{"compound": "TaTc", "space_group": "Pm-3m", "observed": "volume = 15.96 Å³/atom (diffraction)", "method": "r2SCAN+rVV10", "cell volume per atom [Å³ per atom]": 15.8}
{"compound": "Si, doped with 10^20.3 cm⁻³ B, grown at 1200 °C", "method": "HSE (25% exact exchange in Si, 33% in Ge)", "acceptor level above the valence band maximum [eV]": 0.0283}
{"compound": "Cu2Si2Th", "space_group": "I4/mmm", "system": "(103) facet", "method": "r2SCAN meta-GGA", "surface formation energy [J m-2]": 1.29}
{"compound": "PtSiTa", "space_group": "Pnma", "method": "r2SCAN meta-GGA", "magnetic moment per atom [μB/atom]": 0.00}
{"compound": "Hf2Tl2B", "space_group": "P-3m1", "method": "r2SCAN meta-GGA", "heat of formation [eV per atom]": -0.33}
{"compound": "InPt2Sn2", "space_group": "P6_3mc", "system": "(0001) facet", "method": "RPBE", "CH3 adsorption energy (RPBE) [eV]": 0.69, "DFT-RPBE adsorption energy E_ads of C [eV]": 4.49, "ΔE(*C) − ΔE(*CH3) (GGA-RPBE) [eV]": 3.81}
{"compound": "FHoO", "space_group": "P-43m", "method": "HSE06 hybrid DFT", "remark": "4f levels left out", "theoretical band gap [eV]": 6.86}
{"compound": "WSe2–WS2 alloy (30% WS2) doped with Ta to 10^18 cm⁻³ and grown at 600 °C at anion share 0.7", "method": "VASP (PBEsol with hybrid band edges)", "remark": "in holes, at the solubility limit", "log₁₀(doping limit/cm⁻³)": 19.74}
{"compound": "Au2CsCuS2", "space_group": "P-31m", "method": "r2SCAN+rVV10", "magnetic moment per atom [μB/atom]": 0.00}
{"compound": "FHfN", "space_group": "Pbcm", "system": "(100) facet", "method": "r2SCAN meta-GGA", "surface formation energy [J m-2]": 0.75}
{"compound": "HfTe2", "space_group": "P6_3mc", "method": "r2SCAN+D4", "cell volume per atom [Å³ per atom]": 32.0}
{"compound": "silicon (111) surface strained by −2% with hydrogen on two-thirds of its sites and phosphorus on the rest", "method": "VASP (PBE)", "grafting energy [eV per site]": -0.105, "ionization energy I [eV]": 4.65, "Eea [eV]": 4.29}
{"compound": "BIr", "space_group": "P-6m2", "system": "(20-21) facet", "method": "r2SCAN+rVV10", "surface formation energy [J m-2]": 2.45}
{"compound": "Cu2PbS4Si", "space_group": "Cc", "method": "r2SCAN meta-GGA", "heat of formation [eV per atom]": -0.54}
{"compound": "Li2N2Th", "space_group": "P-3m1", "method": "r2SCAN meta-GGA", "magnetic moment per atom [μB/atom]": 0.00}
{"compound": "MoTe2: monolayer MoTe2 with 3 Mo added, structure 42ba8f", "method": "Our DFT code (PBEsol)", "total energy change from the initial state [eV]": -0.83}
{"compound": "CoFeP4", "space_group": "P2/m", "system": "(110) facet", "method": "RPBE", "DFT-RPBE adsorption energy E_ads of H [eV]": -0.33}
{"compound": "CdO4Te", "space_group": "P2/c", "method": "r2SCAN+rVV10", "magnetic moment per atom [μB/atom]": 0.00}
{"compound": "O2PoSc2", "space_group": "I4/mmm", "method": "r2SCAN+rVV10", "heat of formation [eV per atom]": -2.95}
{"compound": "Ni3SrZn2", "space_group": "P6/mmm", "method": "r2SCAN meta-GGA", "heat of formation [eV per atom]": -0.19}
{"compound": "Ba2Rh9B6", "space_group": "P6/mmm", "system": "(11-20) surface", "method": "r2SCAN meta-GGA", "surface formation energy [J m-2]": 1.56}
{"compound": "LuPdAg2", "space_group": "P4/mmm", "method": "DFT (PBEsol)", "magnetic moment per atom [μB/atom]": 0.00}
{"compound": "K2ZrBr2Cl4", "space_group": "P4/mnc", "method": "DD-r2SCANH with spin-orbit coupling", "theoretical band gap [eV]": 5.86}
{"compound": "10^18 cm⁻³ Cd-doped InSe from growth at 650 °C and anion share 1", "method": "HSE06 defect energies in mass action", "log₁₀(p/cm⁻³)": 17.15, "log10 of the compensating charge density in cm⁻³": 16.92, "supersaturation expressed as a chemical potential difference [eV]": 0.311}
{"compound": "Pt/ZnSe stack on (110) germanium (ZnSe thickness: 3 atomic layers)", "method": "DFT (PBEsol)", "base-10 logarithm of the density of mid-gap states [per eV and cm²]": 13.37, "work of separation W_sep [J m-2]": 0.926}
{"compound": "Br2O2TlY", "space_group": "P2_1/m", "method": "r2SCAN+rVV10", "cell volume per atom [Å³ per atom]": 23.4}
{"compound": "RbCdAlF6", "space_group": "F-43m", "method": "r2SCAN meta-GGA", "cell volume per atom [Å³ per atom]": 14.8}
{"compound": "Ir2KP2", "space_group": "I4/mmm", "method": "r2SCAN meta-GGA", "cell volume per atom [Å³ per atom]": 20.3}
{"compound": "NV⁻ in diamond with side Si at (+1, +1, +0.5)% strain", "method": "VASP (PBE)", "zero-field splitting parameter D [MHz]": 2954, "transverse anisotropy parameter E [MHz]": 382, "isotropic ¹³C HFCC at C1 [MHz]": 98.9}
{"compound": "Cr³⁺ center in Rb2KAlF6 under 7 GPa of external pressure", "method": "VASP and PySCF (embedded CASSCF)", "²E doublet excited-state energy [eV]": 2.443, "⁴T_2 absorption–emission Stokes shift [eV]": 0.273, "luminescence photon energy ħω_em [eV]": 1.804}
{"compound": "Au4Ca5", "space_group": "P2_1/c", "system": "(100) facet", "method": "DFT (PBE)", "workfunction [eV]": 3.27}
{"compound": "Cl6Na2Ti", "space_group": "P-31m", "method": "r2SCAN+rVV10", "magnetic moment per atom [μB/atom]": 0.00}